Calculated properties

Crystal; Symmetry; Method; V/N [Å^3/atom]; experiment
NaF; I4/mmm; vdW-DF3-opt2; 16.5; NaF (Fm-3m): volume = 12.44 Å³/atom (303 K, diffraction)